Calculated properties

Formula  Symmetry  Case  Theory  Remark  Result  measured
Al5GaN5As  P1, no. 1  (001) biaxial strain, ε = +2.4%  hybrid DFT (HSE06)  -  average volume per atom 12.5 A^3/atom  -
Ti2FeAuCo2Al2  P-4m2, no. 115  biaxially strained by +1.5% in the (001) plane, cell otherwise fixed  SevenNet-l3i5 (machine-learned potential)  doubtful: it relaxed to a cell whose proportions differ from the given one's by over 8%  E_strain 5.633 meV per atom; mean biaxial stress (tension positive) 4.394 GPa  -
Ag3HfF7  R3m, no. 160  -  hybrid DFT (HSE06)  -  calculated VBM–CBM gap 3.25 eV  -
MnRuSi2  P2_1, no. 4  -  DFT (r2SCAN)  -  mean bond length between the Ru site and its 13 nearest neighbours 2.683 Å  -
W2Au  C2/m, no. 12  -  DFT (PBEsol)  -  calculated VBM–CBM gap 0.00 eV  -
ReTe2Cl12  P-1, no. 2  -2.4% [001] uniaxial strain  r2SCAN+rVV10  -  unit-cell edge length a 6.486 Å; b lattice parameter 6.893 Å; c lattice constant 10.30 Å; density 3.634 g cm⁻³; mean distance to the closest neighbouring atom 2.343 Å; minimum first-shell coordination distance d_min of Re 2.356 Å  -
delafossite ScCuO2  R-3m  -  GW (G0W0@r2SCAN)  -  calculated VBM–CBM gap 3.38 eV  optical gap = 3.88 eV (3-layer polytype, powder, UV-vis absorption spectra)
Hf3Sn  Pm-3m  -  SevenNet-0 (machine-learned potential)  -  ΔH_f -0.29 eV per atom  -